DFT results

Within r²SCAN+U, Na$_2$Lu$_2$FeO$_5$ (sodium lutetium iron oxide) in P1 is found to have a heat of formation of -2.78 eV/atom.
Na$_2$ZnO$_2$ (sodium zinc oxide) in P2$_1$/c was studied in r2SCAN, where its density ρ equals 3.55 g/cm3, its energy relative to competing phases equals 23 meV atom⁻¹ and its cohesive energy equals 3.38 eV/atom.
Within r²SCAN+U, Fe$_2$UO$_6$ (iron uranium oxide) in P-31m is found to have a density ρ of 7.12 g/cm3 and an energy relative to competing phases of 31 meV atom⁻¹.
As measured, ThCl4 (I41/amd) has a volume of 26.88 Å³/atom (diffraction). Within r²SCAN+rVV10, ThCl4 in I41/amd (no spin) is found to have a volume of 27.0 Å^3/atom.
Measurements on Ti5Sb3 (Pnma) find a volume of 19.00 Å³/atom (diffraction). Ti$_5$Sb$_3$ (titanium antimonide) in P6$_3$/mcm was studied in PBEsol, where its volume equals 18.4 Å^3/atom.
Rb$_3$Cr$_2$Cl$_9$ (rubidium chromium chloride) in R3m was studied in r²SCAN+U, where its net magnetic moment μ equals 0.00 μB/atom.
Within DD-r²SCANH, AlP$_3$O$_9$ (aluminum metaphosphate) in R32 is found to have an offset of the lowest direct gap above the band gap computed with DD-r²SCANH of 0.00 eV.
CsKVF$_7$ (cesium potassium vanadium fluoride) in Cmme was studied in r²SCAN+U, where its heat of formation equals -2.95 eV/atom.